Calculated properties

[revPBE] rutile MnF2 (P42/mnm), neutral Li interstitial, 24-atom cell: theoretical maximum gap around the Fermi energy = 1.915 eV, theoretical ε(lowest unoccupied) − ε(highest occupied) = 0.000 eV [experimental value: undoped MnF2 (rutile, P42/mnm): band gap 9.0 eV]
[PBEsol] Hf2 O8 Si1 Sn1 (I-4m2): ρ = 7.390 g/cm3, avg. NN distance rNN = 1.839 Å, a-axis length = 6.681 Å, length of lattice vector c = 6.361 Å, Si–neighbour distance averaged over the 4 closest atoms = 1.653 Å, Sn–neighbour distance averaged over the 4 closest atoms = 1.915 Å
[PBE] Ga1 In2 Sb3 (Imm2): heat of formation = -0.13 eV/atom
[PBE] (110) zinc-blende CuCl surface, 7.5-Å-thick slab: CBM depth below vacuum = 3.86 eV
[WC] (11-20) C2 Sc1 V1 surface (R-3m), 4.6-Å-thick slab (remark: doubtful: it includes the strain energy of another functional's geometry): E_surf = 3.13 J m-2
[PBEsol] C2 Si1 Ti1 (P6_3mc): direction-averaged hole mass mh (harmonic mean) = 0.675 m_e
[PBEsol] cubic perovskite BaTiO3: arithmetic mean of the Voigt and Reuss shear moduli = 116.7 GPa, polycrystalline Young's modulus (Hill) = 287.9 GPa, VRH Poisson's ratio = 0.234, longitudinal wave velocity of the polycrystalline aggregate = 7.366 km s⁻¹, S-wave velocity of the polycrystalline material = 4.342 km s⁻¹, Debye temperature ΘD from the average sound velocity = 617.0 K [experimental value: Young's modulus 120 GPa (cubic, ceramic, above Tc); BaTiO3 (P4mm): Poisson's ratio 0.31 (polycrystal), longitudinal speed of sound 5.3 km/s (piezoelectric transducer material), transverse speed of sound 3.03 km/s (293 K, sample density 5.5 g/cm3); BaTiO3 (tetragonal, P4mm): shear modulus 67 GPa (293 K, polycrystal average from single-crystal data)]
[LDA] S1 Se1 Te1 Zn3 (P3m1), Sb dopant on a Se site, on 1 of 4 sublattice sites: theoretical maximum gap around the Fermi energy = 0.518 eV, theoretical ε(lowest unoccupied) − ε(highest occupied) = 0.000 eV
[PBE] Hg2ZnTe3 (Imm2), (010) surface, 20.6 Å film: E_surf = 0.12 J m-2
[PBE] Rb3CsCl3I (Pm-3m), Te substituting for I, 1 in 4: net magnetic moment of the simulation cell (spin only) = 0.998 μB, largest atomic spin magnetic moment = 0.419 μB
[optB88-vdW] (010) As1 Nb2 P1 surface (Imm2), 3.4-Å-thick slab (remark: doubtful: the gap is so narrow that the bands may be crossed or inverted): theoretical smallest valence-to-conduction band gap at the same k-point = 0.099 eV
[PBEsol] TaPO5 (C2/m): average nearest-neighbor distance for tantalum atoms = 1.718 Å